Calculated properties

In experiments on In2S3 (R-3c), the volume is 21.83 Å³/atom (diffraction).
Task: estimate the DFT (PBE) result for corundum-type In2S3.
Answer: volume 22.9 Å³/atom

Q: What does r2SCAN meta-GGA give for Sn3Cd3Ni2PtAg in Pm, #6?
A: The volume is 19.2 Å³/atom.